## Sr2SbBr (space group R-3m, no. 166), selenium at the antimony position, substitution level 1/7
DFT-HSE06 results
calculated largest gap near E_F: 1.547 eV
calculated HOMO-LUMO energy gap ΔE_HL: 0.000 eV

## Al2BiSbO8 (space group Cmmm, no. 65), gallium at the aluminum position, substitution level 1/4
DFT-HSE06 results
remark: doubtful
calculated largest gap near E_F: 1.984 eV

## Ca3MgO4 (space group Pmmm), Li substituting for Mg, 1 in 4
HISS results
calculated largest gap near E_F: 5.880 eV
calculated HOMO-LUMO energy gap ΔE_HL: 0.369 eV
largest local magnetic moment (spin contribution): 0.440 μB

## 2H-LiTaS2, sodium at the lithium position, substitution level 1/8
HSE06@PBE results
calculated largest gap near E_F: 1.060 eV
calculated HOMO-LUMO energy gap ΔE_HL: 1.060 eV

## LaLuSc2O6 (space group Imm2, no. 44), hafnium at the scandium position, substitution level 1/6
DFT-r2SCAN results
calculated largest gap near E_F: 4.461 eV
calculated HOMO-LUMO energy gap ΔE_HL: 0.000 eV

## LiCl (space group F-43m)
DFT-r2SCAN results
calculated largest gap near E_F: 6.711 eV
calculated HOMO-LUMO energy gap ΔE_HL: 6.711 eV
expt.: LiCl (phase not stated): band gap = 9.4 eV (minimum gap)

## silver vanadium oxide (Ag2V4O11) (space group P-1, no. 2), tantalum at the vanadium position (site 2 of 2), substitution level 1/8
DD-r²SCANH results
remark: doubtful: the cells may differ in a second way, such as a distortion that only some of them made, so their differences needn't come from the stated change
calculated largest gap near E_F: 2.952 eV
calculated HOMO-LUMO energy gap ΔE_HL: 2.952 eV
expt.: Ag2V4O11 (C2/m): band gap = 2.1 eV (nanostructure, UV-vis absorption)

## ordered Ga0.5Al0.5Se0.875S0.125 (space group P3m1, no. 156), neutral antisite selenium on the gallium sublattice (site 1 of 4), periodic cell with 48 atoms
RS-DDH results
calculated largest gap near E_F: 0.693 eV
calculated HOMO-LUMO energy gap ΔE_HL: 0.000 eV

## HfSn3S5Se3 (space group Pm, no. 6)
HSE06+D3(BJ) results
calculated largest gap near E_F: 1.025 eV
calculated HOMO-LUMO energy gap ΔE_HL: 1.025 eV

## cubic double perovskite strontium aluminum niobate, arsenic at the aluminum position, substitution level 1/4
vdW-DF-cx results
calculated largest gap near E_F: 1.081 eV
calculated HOMO-LUMO energy gap ΔE_HL: 1.081 eV

## RuCd2C6N6 (space group P-31m, no. 162)
GW (G0W0 from r²SCAN) results
calculated largest gap near E_F: 4.358 eV
calculated HOMO-LUMO energy gap ΔE_HL: 4.358 eV

## RbKAgP (space group P21/m, no. 11)
DSH results
calculated largest gap near E_F: 2.385 eV
calculated HOMO-LUMO energy gap ΔE_HL: 2.385 eV

## ScAu3O6 (space group P-1, no. 2)
DFT-r2SCAN results
calculated largest gap near E_F: 1.280 eV
calculated HOMO-LUMO energy gap ΔE_HL: 1.280 eV

## TiVCl6 (space group C2/m), Ni substituting for V, 1 in 4
optPBE-vdW results
remark: doubtful: the run may have ended in a false, metastable or unconverged electronic or spin state
calculated largest gap near E_F: 0.261 eV
calculated HOMO-LUMO energy gap ΔE_HL: 0.103 eV

## ordered Mg0.5Zn0.5S0.25Te0.75 (space group Pm, no. 6), neutral magnesium monovacancy (next to 4 Te), periodic cell with 32 atoms
DFT (LDA) results
remark: doubtful: the moment doesn't fit the electron count, so bands are partly filled on this k-mesh
calculated largest gap near E_F: 1.187 eV
calculated HOMO-LUMO energy gap ΔE_HL: 0.000 eV

## ordered In0.5Al0.5P (space group Pm, no. 6)
r²SCAN+D3(BJ)+SOC results
calculated largest gap near E_F: 1.833 eV
calculated HOMO-LUMO energy gap ΔE_HL: 1.833 eV
expt.: In0.5Al0.5P (zincblende random alloy, F-43m): smallest direct gap = 2.6 eV (film, low-temperature optical absorption)